Computed values

Task: estimate the optB88-vdW result for Ba (space group Im-3m).
Answer: average volume per atom 61.6 Å^3/atom
In experiments on Ba (Im-3m), the volume is 62.50 Å³/atom (5 K, diffraction).

Task: estimate the revPBE result for delafossite CuInO2 (space group R-3m) (+1% biaxial strain in the (0001) plane).
Answer: average volume per atom 15.0 Å^3/atom
In the lab, unstrained CuInO2 (R-3m) shows a volume of 13.60 Å³/atom (diffraction).

Task: estimate the PET-OMAD-S (machine-learned potential) result for orthorhombic ordered PtSn0.5Si0.5 (space group Pmn21, orthorhombic) (-1% biaxial strain in the (001) plane).
Answer: average volume per atom 16.8 Å^3/atom

Task: estimate the PET-OMat-S (machine-learned potential) result for orthorhombic WZrGe2 (space group Immm, orthorhombic).
Answer: average volume per atom 17.7 Å^3/atom